Calculated properties

## Co7Ru (I4/mmm)
r²SCAN results
net magnetic moment μ: 1.86 μB per atom

## L10 NiFe (P4/mmm), +3.38% shear strain between [100] and [001]
OFR2 results
net magnetic moment μ: 1.63 μB per atom
measured: unstrained Fe0.5Ni0.5 (alloy, Fm-3m): saturation moment per atom = 1.65 μB (magnetisation)

## UNiGa5 (P4/mmm)
HSEsol results
remark: not the ground state
net magnetic moment μ: 0.28 μB per atom

## orthorhombic CoNaCl3 (Cmc2_1)
HSE06+D3(BJ) results
net magnetic moment μ: 0.60 μB per atom